We ran r²SCAN+rVV10 on Li2ZnSb [Fm-3m] and found that its volume is 17 Å³/atom. When K2O2 [C2/m] is calculated with r²SCAN+rVV10, the volume is 18 Å³/atom. When K2O2 (Cmce) is measured, the volume is 19.10 Å³/atom (diffraction). We ran r²SCAN+rVV10 on triclinic In2 Pb4 Sn1 [#2] and found that its volume is 29 Å³/atom. We ran r²SCAN on AgP8I [P21/m] and found that its volume is 24 Å³/atom. When 2H-LiNbS2 [P63/mmc] is calculated with r²SCAN, the volume is 16 Å³/atom. In experiments on it, the volume is 15.49 Å³/atom (diffraction). We ran r²SCAN on orthorhombic C1 Ca1 I3 N1 S1 [#31] and found that its volume is 32 Å³/atom. We ran r²SCAN on Cs2AuCdSb [P63/mmc] and found that its volume is 43 Å³/atom. We ran r²SCAN on hexagonal La1 Sn1 Zn1 [#186] and found that its volume is 26 Å³/atom. When tetragonal Cu1 Ga1 Sc2 [#123] is calculated with r²SCAN, the volume is 18 Å³/atom. When hexagonal As1 Mn1 Pd1 [#189] is calculated with r²SCAN, the volume is 16 Å³/atom. We ran r²SCAN+rVV10 on tetragonal Br5 Cd2 Cs3 I2 [#139] and found that its volume is 37 Å³/atom. We ran r²SCAN on rhombohedral Li4 O12 Pb2 Si3 [#167] and found that its volume is 12 Å³/atom. We ran rev-vdW-DF2 on orthorhombic N1 Sr2 Tl2 [#59] and found that its volume is 26 Å³/atom. When cubic Ag3 Br4 Li1 [#215] is calculated with r²SCAN+rVV10, the volume is 28 Å³/atom. When monoclinic Ba1 Mg2 S3 [#9] is calculated with r²SCAN, the volume is 26 Å³/atom. We ran r²SCAN on δ-Y2S3 [P21/m] and found that its volume is 24 Å³/atom. Experimentally, it has a volume of 23.57 Å³/atom (293 K, diffraction). When cubic F2 O3 Si2 [#198] is calculated with r²SCAN+rVV10, the volume is 12 Å³/atom. When tetragonal Cu1 Hf2 Ti2 [#139] is calculated with r²SCAN+rVV10, the volume is 18 Å³/atom. When rhombohedral As1 Nb2 S2 [#160] is calculated with r²SCAN, the volume is 19 Å³/atom. When tetragonal Cr1 Hg1 O4 [#141] is calculated with r²SCAN+rVV10, the volume is 13 Å³/atom. We ran r²SCAN on tetragonal B4 Ca1 Ni4 [#137] and found that its volume is 10 Å³/atom. We ran PBEsol on trigonal Ca1 La1 Li1 N2 [#156] and found that its volume is 16 Å³/atom. When monoclinic Be1 Br5 Li1 Pd1 [#8] is calculated with r²SCAN+rVV10, the volume is 25 Å³/atom. We ran r²SCAN+U on monoclinic Cu2 Ni1 O5 Si1 [#12] and found that its volume is 11 Å³/atom.